{"formula": "the reaction Ni(tmeda)Cl2* → Ni(CH3N(CH2)CH2CH2N(CH3)CH3)Cl2* + H* on Al/Ni-terminated NiAl(110) precovered with 6.1 Cl per nm²", "case": "1.64 nm² cell, tmeda: tetramethylethylenediamine", "xc": "harmonic transition-state theory on optB88-vdW//rev-vdW-DF2", "remark": "the same calculation in rev-vdW-DF2 missed its lab check on clean surfaces' barriers; the search may have missed a lower arrangement of the layer; the barrier may be too low, as DFT didn't follow the whole path; may be too fast, as any rise to the separated fragments isn't counted", "log10 kf(200 °C) in s⁻¹": 0.8, "log10 kf(300 °C) in s⁻¹": 3.0, "log10 kf(400 °C) in s⁻¹": 4.6}
{"formula": "SiMe3Cl adsorbed on fluorinated anatase TiO2(101), with 5.2 terminal F and 5.2 bridging F per nm²", "case": "undissociated, 0.86 molecules/nm²", "xc": "rev-vdW-DF2//r2SCAN+rVV10", "remark": "not checked against measurements", "Ead (negative values indicate attraction to the surface) [eV]": -0.31}
{"formula": "hexagonal GaN (layered, sheets fixed flat) with an average Sc cation-site occupancy of 25% and the dopants limited to every second layer perpendicular to c", "case": "variable-cell relaxation to zero stress, Ga36Sc12N48 supercell", "xc": "HSE06 on r2SCAN+rVV10 geometries", "remark": "not checked against measurements", "ΔE_VBM with respect to the wurtzite phase (aligned at anion sites) [eV]": 0.83, "CBO with respect to the wurtzite phase (anion-aligned, positive if higher than in wurtzite) [eV]": -0.44}
{"formula": "AlCl3 adsorbed on fluorinated hexagonal La2O3(0001), with 15.0 F per nm²", "case": "undissociated, 0.83 molecules/nm²", "xc": "r2SCAN+rVV10", "remark": "one of several forms of this termination; the surface is metastable, as it has a lower form; a bond of the surface opens", "net Bader charge of the adsorbate [e]": 0.16, "adsorption-induced change in vacuum level, ΔE_vac [eV]": 0.95}
{"formula": "clean (111) surface of copper", "case": "tetrakis(ethylmethylamido)hafnium adsorbed, supercell area of 1.48 nm²", "xc": "optB88-vdW//r2SCAN+rVV10", "remark": "not checked against measurements", "molecular E_ads, negative for exothermic adsorption [eV]": -1.54}
{"formula": "CH3CH2OH + Cl → CH3CH2O + HCl reaction with all species adsorbed on W(110)", "xc": "optB88-vdW//rev-vdW-DF2", "remark": "the same calculation in rev-vdW-DF2 missed its lab check; a lower path, on which other bonds change too, may exist", "activation barrier with respect to the separately adsorbed reactants [eV]": 1.29}
{"formula": "splitting of Al(CH2CHCH2)I* into AlI* + CH2CHCH2* on the mixed aluminum/rhodium-terminated RhAl(110) surface", "xc": "harmonic transition-state theory on r2SCAN+rVV10//rev-vdW-DF2", "remark": "the same calculation in rev-vdW-DF2 missed its lab check on barriers", "log10 kf(200 °C) in s⁻¹": 9.1, "log10 kf(300 °C) in s⁻¹": 9.7, "log10 kf(400 °C) in s⁻¹": 10.1, "log10 of the backward rate constant in site⁻¹ s⁻¹ at 300 °C and unit coverages": 7.3}
{"formula": "ZrC", "sg": "Fm-3m", "case": "slip by 1/2[1-10] on (110)", "xc": "PBEsol on r2SCAN geometries", "remark": "not checked against measurements", "unstable SFE with out-of-plane relaxation only [mJ/m²]": 2319}
{"formula": "α-AlF3(01-12) carrying one AlF3 adspecies", "case": "reaction Al(NMe2)2* + F* + Ga(NMe2)3(g) → Al(NMe2)3* + GaF(NMe2)2(g) at the added Al atom (originally bonded to 5 F), cell area 1.92 nm²", "xc": "HSE06-D3(BJ)//r2SCAN+rVV10", "remark": "not checked against measurements", "ΔE_uptake of the ligand [eV]": 0.54}
{"formula": "O vacancy near the amorphous HfO2/amorphous InGa3Zn2O8 interface", "case": "0.1 Å into the amorphous HfO2 from interface 2, at a site bonded to 2 Hf + 1 In + 1 Zn, Fermi level at the VBM of amorphous InGa3Zn2O8, against O2 molecules", "xc": "HISS", "remark": "one site in one model; not checked against measurements", "formation energy of the 0 charge state [eV]": 4.17}
{"formula": "zinc-blende AlP", "sg": "F-43m", "case": "interstitial Ta", "xc": "r2SCAN with HSE06 band edges", "remark": "a lower state may be missing; spin-orbit coupling matters here, and is left out; less sure for a partly filled d or f shell", "ε(+1/+2) − Ev [eV]": 1.32, "Ec − ε(+1/+2) [eV]": 0.96, "ε(0/+1) − Ev [eV]": 1.83, "Ec − ε(0/+1) [eV]": 0.45}
{"formula": "c-BAs", "case": "interstitial F atom", "xc": "r2SCAN with HSE06 band edges", "remark": "a lower state may be missing", "highest stable defect charge state [e]": 1, "lowest stable net charge [e]": -1}
{"formula": "ZnInGaO4", "sg": "R3m, no. 160", "case": "Pt at the Zn position, ordered configuration, +2 charge state, 2 unpaired spins", "xc": "DFT (r2SCAN)", "minimum platinum–oxygen separation r_min [Å]": 1.99, "spring constant for stretching between platinum and the closest oxygen atom [eV/Å²]": 11.8, "Pt–O distance (2nd to 4th nearest O atoms) [Å]": 2.03, "Pt–O stretching force constant for the 2nd to 4th nearest O atoms [eV/Å²]": 6.5, "Pt–O distance (5th nearest O atom) [Å]": 2.06, "spring constant along the line from platinum to the 5th closest oxygen atom [eV/Å²]": 9.2}
{"formula": "an adatom of W on free-standing monolayer 2H-WTe2", "xc": "rev-vdW-DF2", "remark": "the same atoms are lower as another defect; not checked against measurements", "E_form (neutral, bcc W reference) [eV]": 7.25}
{"formula": "monoclinic HfO2", "sg": "P21/c", "case": "Fe on Hf's site, charge -1, 5 unpaired electrons, no free-carrier scattering, 1e20 defects/cm³, averaged over directions", "xc": "PBEsol (partly with r2SCAN force constants) + T-matrix and Boltzmann transport", "remark": "the same calculation in r2SCAN missed its lab check on dopants that give free carriers; the defect's scattering is probably a little low; leaves out scattering by the defect's spin or reorientation; the host's anharmonic force constants fit less well than usual", "κL at 200 K [W m-1 K-1]": 18.0, "κL at 400 K [W m-1 K-1]": 8.76, "κL at 600 K [W m-1 K-1]": 6.00}
{"formula": "cleavage of the Ge–O bond by aqueous HF2⁻ in the Ge(OH)2F-OGe(OH)3 cluster model of GeO2", "case": "extra explicit waters: 3, etchant: 1 M, mechanism: associative", "xc": "B3LYP-D4/C-PCM", "remark": "this method missed its lab check", "ΔG at 25 °C from the lower to the upper of the two points defining the ωB97M-V barrier [kJ/mol]": 38.2}
{"formula": "KAu3Sn3", "sg": "Pmmn, no. 59", "case": "c > b > a", "xc": "DFT (r2SCAN)", "length of lattice vector a [Å]": 4.683, "unit cell dimension b [Å]": 7.746, "lattice constant c [Å]": 9.389, "experimental value": "a = 4.661, b = 7.659, c = 9.271 Å (293 K, diffraction, on the paper's own axes)"}
{"formula": "amorphous WO3 with 4.1 OH per nm² (a model of tungsten's native oxide)", "case": "reaction O-H* + Ru(dmpd)2 → O-Ru(dmpd)* + Hdmpd (Ru(dmpd)2 = bis(2,4-dimethylpentadienyl)ruthenium), 1.46 nm² cell, gas at 10 Pa", "xc": "transition-state theory on rev-vdW-DF2//r2SCAN+rVV10", "remark": "this method missed its lab check on sticking probabilities; a lower path may exist; one patch of a glass that a learned potential made; the saddle may be that of another motion", "common logarithm of the net per-site reaction rate in s⁻¹ at 150 °C, competition from other reactions ignored": 4.2, "common logarithm of the net per-site reaction rate in s⁻¹ at 250 °C, competition from other reactions ignored": 4.1, "common logarithm of the net per-site reaction rate in s⁻¹ at 350 °C, competition from other reactions ignored": 4.0, "common logarithm of the net per-site reaction rate in s⁻¹ at 450 °C, competition from other reactions ignored": 3.8}
{"formula": "Al4Ca", "sg": "I4/mmm, no. 139", "case": "monocrystalline, zero surface specularity, mean over crystallographic orientations", "xc": "RPBE + a Boltzmann size-effect model", "remark": "not checked against measurements; its bulk resistivity comes from a calculation that missed its lab check", "thin-film resistivity at 295 K and 5 nm thickness [μΩ-cm]": 55.6, "thin-film resistivity at 295 K and 10 nm thickness [μΩ-cm]": 43.7, "thin-film resistivity at 295 K and 20 nm thickness [μΩ-cm]": 37.4, "thin-film resistivity at 295 K and 50 nm thickness [μΩ-cm]": 33.7}
{"formula": "a-InGaO (In:Ga = 1:1)", "case": "O atom (bonded to 2 In and 1 Ga; 2.99 Å from the defect) at an O vacancy holding one H (charge +1; as H on metal; the missing O was bonded to 2 In and 1 Ga; nearest metals In at 1.8 Å, In at 2.0 Å, Ga at 2.8 Å, In at 3.6 Å and Ga at 3.7 Å)", "xc": "HSE06 on r2SCAN geometries", "remark": "such values missed their lab check; a learned potential made the glass; includes a lasting rearrangement of the glass", "electric quadrupole coupling constant C_Q of the O-17 nucleus [MHz]": 4.71}
{"formula": "Ca:Hf0.5Zr0.5O2, monoclinic P21/c, with Ca on 3.12% of cation sites, compensating V_O on 1.56% and uncompensated V_O on 1.56% of O sites", "case": "fully relaxed Zr16Hf15CaO62 supercell, one special quasi-random structure", "xc": "r2SCAN+rVV10", "remark": "not checked against measurements", "minimum pseudocubic lattice parameter [Å]": 5.119, "intermediate edge length of the pseudocubic cell [Å]": 5.207, "pseudocubic long-axis length [Å]": 5.286}
{"formula": "amorphous oxide with a metal composition of In:Ga:Zn = 4:2:3", "case": "O atom (bonded to 2 In, 1 Ga and 1 Zn; 3.50 Å from the defect) at an O vacancy holding one H (charge -1; as H on metal; the missing O was bonded to 1 In, 1 Ga and 1 Zn; nearest metals Zn at 1.8 Å, In at 1.8 Å, In at 2.8 Å, In at 2.9 Å and Ga at 3.1 Å)", "xc": "DFT (r2SCAN)", "remark": "such values missed their lab check; a learned potential made the glass; metals trap two of the electrons, and in HSE06 such forms are almost never as stable as charge +1", "electric quadrupole coupling constant C_Q of the O-17 nucleus [MHz]": 3.22, "asymmetry ηQ of the quadrupole coupling tensor": 0.61}
{"formula": "amorphous oxide with a metal composition of In:Ga:Zn = 2:1:1", "case": "O atom (of a hydroxyl; neighbours Zn at 2.10 Å (which has 4 O), In at 2.21 Å (5 O), In at 2.28 Å (5 O); H at 1.007 Å; 1.01 Å from the defect) at interstitial H (charge +1; as a hydroxyl; nearest metals Ga at 2.5 Å, Zn at 2.6 Å, In at 2.7 Å, Zn at 2.8 Å and In at 3.0 Å)", "xc": "DFT (r2SCAN)", "remark": "not checked against measurements; a learned potential made the glass; includes a lasting rearrangement of the glass; without the cell's charged background, about 0.2 eV higher per unit of positive charge; with the core hole its sign may differ", "initial-state O 1s core-level shift (CLS) from the mean O binding energy in the defect-free film [eV]": 0.70, "initial-state O 1s core-level shift (CLS) from the same atom's binding energy in the pristine structure [eV]": 1.12}
{"formula": "NbAl3", "sg": "I4/mmm", "case": "H migration by the interstitial mechanism, no tunneling, in the fastest direction, within the (001) plane", "xc": "r2SCAN+rVV10 + harmonic transition-state theory on rescaled r2SCAN geometries and vibrations", "remark": "not checked against measurements", "common logarithm of the diffusion constant in m² s⁻¹ at 100 °C": -13.3, "common logarithm of the diffusion constant in m² s⁻¹ at 400 °C": -10.0, "common logarithm of the diffusion constant in m² s⁻¹ at 800 °C": -8.5, "activation energy for diffusion from the Arrhenius slope at 400 °C [eV]": 0.54, "common logarithm of the diffusion frequency factor D₀ in m²/s at 400 °C": -5.9}